| formula | symmetry | measured | functional | volume per atom [Å³/atom] |
|---|---|---|---|---|
| Rb2CdGeSe4 | Fddd | - | r²SCAN | 51 |
| Ag18MnN6Se5O18 | P1 | - | r²SCAN | 15 |
| LuAlB4 | Cmmm | volume = 9.88 Å³/atom (298 K, diffraction) | r²SCAN | 10 |
| Sr3MnTi2O9 | P-3m1 | - | r²SCAN | 12 |
| CoSn-type PtTl | - | - | r²SCAN | 22 |
| Cd(C4H4N2)(SCN)2 | C2/m | - | r2SCAN+D4 | 14 |
| AuGa3(NO2)4(NO3)16 | C2 | - | r2SCAN+rVV10 | 12 |
| Sc3Zn3N | Fd-3m | - | r²SCAN | 15 |
| Y166 (YMn6Sn6) | P6/mmm | - | r²SCAN | 20 |
| UTaO5 | P2221 | - | r²SCAN | 14 |
| CsAu3Ga2 | Pnma | volume = 22.58 Å³/atom (293 K, diffraction) | r²SCAN | 23 |
| chalcopyrite copper gallium diselenide | - | volume = 21.76 Å³/atom (293 K, diffraction) | r2SCAN+rVV10 | 22 |
| MnGe2Se4 | R-3m | - | r²SCAN | 22 |
| RbTlO | C2/m | - | r2SCAN+rVV10 | 25 |
| PdSbTe | P213 | volume = 23.27 Å³/atom (diffraction) | r2SCAN+rVV10 | 24 |
| HfTa5C6 | C2/m | - | PBEsol | 11 |